DFT results

1. ordered Sr0.5Ca0.5S (space group R-3m, no. 166): r²SCAN lowest optical phonon at the zone centre (negative if imaginary) 130.1 cm⁻¹, lattice thermal conductivity across the c axis at 300 K 9.372 W/(m K)
2. MoVGe4 (space group C2/m, no. 12): HSE lowest optical phonon at the zone centre (negative if imaginary) 140.8 cm⁻¹
3. PbLi2K2O4 (space group C2/m, no. 12): r²SCAN formation energy -1.61 eV per atom
4. titanium orthosilicate (space group I-4, no. 82): MACE-MPA-0 (machine-learned potential) (remark: without LO-TO splitting) highest zone-center phonon 964 cm⁻¹
5. gallium niobate (space group C2/m, no. 12), -0.75% biaxial strain in the (001) plane: r2SCAN+D3(BJ)-ATM energy relative to the unstrained cell 1.612 meV/atom, mean in-plane stress, positive in tension -2.798 GPa
6. Ag2MgSiTe4 (space group I-4, no. 82): PET-MAD-S 1.6 (machine-learned potential) bulk modulus 43 GPa
7. ScLuCS (space group R3m, no. 160): PET-OMat-S (machine-learned potential) volume 16.4 Å³ per atom
8. magnesium fluorosilicate (space group Fm-3m, no. 225): GGA-PBEsol shear modulus (Hill average) 48.20 GPa, Young's modulus (Hill average) 122.3 GPa, elastic constant C11 211.4 GPa, elastic constant C12 26.69 GPa, elastic constant C44 30.21 GPa
9. ordered ZrS0.5Te0.25Se1.25 (space group P1, no. 1): rVV10 (remark: doubtful: it relaxed to a cell whose proportions differ from the given one's by over 8%) formation energy -1.35 eV per atom
10. orthorhombic silicon disulfide: r2SCAN+D3(BJ) lattice constant a 5.487 Å, lattice constant b 9.576 Å, lattice constant c 5.512 Å, density 2.115 g/cm³, mean distance to the nearest neighbour 2.129 Å; vs experiment: a = 5.564 Å (structure determination, on the paper's own axes), density = 2020 kg/m³, or 2.02 g/cm³ (298 K)
11. Al3Ni2Ta (space group P4/mmm, no. 123): LDA density of states within about 0.4 eV of the Fermi level 0.410 states/eV per atom
12. Co2TaB2 (space group I4/mmm, no. 139), -0.75% biaxial strain in the (110) plane: r²SCAN (remark: without LO-TO splitting) highest zone-center phonon 691 cm⁻¹